Computed values

Cd1 N16 Ti8 Zn7 (P1)
functional: r²SCANh
heat of formation: -1.06 eV per atom

Ba1 In1 O6 Sb1 Sr1 (F$\bar{4}$3m)
functional: HSE06
calculated direct gap E$_g$^dir: 2.89 eV

C2 Ni1 Ti4 (Cmcm)
functional: r2SCAN
compression modulus: 195 GPa

As7 Bi1 S48 Sb24 (Cm)
functional: r2SCAN
volume per atom: 25.5 Å³ per atom

SmMo6S8 (R-3), (11-20) surface
functional: r2SCAN
remark: on (11−20), C next to Mo, H to Mo and S
CH$_4$ dissociation barrier relative to the adsorbed molecule at the r2SCAN level: 1.41 eV
dissociative adsorption barrier of gas-phase CH$_4$ (r2SCAN): 1.167 eV
CH$_4$ dissociation TS energy (r2SCAN): 1.17 eV

B3 MgTe, $\mathrm{F_{i}}$
functional: the study of a defect (r²SCAN+rVV10, against HSE06's band edges, with one trapped carrier's self-interaction removed)
defect formation energy at mid-gap under the most favorable growth conditions: 0.76 eV
formation energy of the interstitial with the Fermi level at midgap, referenced to the pure element: -4.07 eV

SrSc4Si5O17 (P21/m)
functional: r²SCAN+rVV10
shear modulus G: 68 GPa
elastic modulus (E): 175 GPa

CeSi (Pnma)
functional: r²SCAN+rVV10
volume per atom: 24.1 Å³ per atom
lab value: volume = 24.42 Å³/atom (diffraction)

CeNi2Cu2Al (Cmmm)
functional: r2SCAN
compression modulus: 117 GPa

Ni9 Sc1 U2 (R3m)
functional: r²SCAN, from the Fermi surface
⟨ω$_p$⟩: 1.83 eV

CdZn4Te5 (P3m1)
functional: HSE06
calculated direct gap E$_g$^dir: 1.81 eV

Pd3Te4 (P-3m1)
functional: r2SCAN
heat of formation: -0.34 eV per atom